Simulation summary

## Mg2Cd3SSe4 (R3m), +1.5% biaxial strain in the (0001) plane
DFT (PBEsol) results
average volume per atom: 27.0 A^3/atom

## In4AlSb3As2 (Imm2, No. 44)
DFT (PBEsol) results
average volume per atom: 30.8 A^3/atom

## Pb3SiGe4 (Amm2, No. 38)
MS-PBEl results
average volume per atom: 29.0 A^3/atom

## Nb2IrPt5 (I4/mmm), -1% uniaxial strain along [100]
HSE06 hybrid DFT results
average volume per atom: 15.3 A^3/atom

## chalcopyrite CuInS2 (I-42d)
WC results
average volume per atom: 21.1 A^3/atom
expt.: volume = 21.20 Å³/atom (diffraction)

## Cs4Na2Li2TeSe3 (Fmm2, No. 42), at 6 gigapascals
PET-OMat-S (machine-learned potential) results
average volume per atom: 27.6 A^3/atom

## VAu4 (I4/mmm, No. 139), +1.5% equibiaxial strain in (001)
DFT-LDA results
average volume per atom: 16.0 A^3/atom

## InSb (indium antimonide) (Cmc21, No. 36)
r2SCAN meta-GGA results
average volume per atom: 35.2 A^3/atom
expt.: InSb (F-43m): volume = 33.85 Å³/atom (diffraction)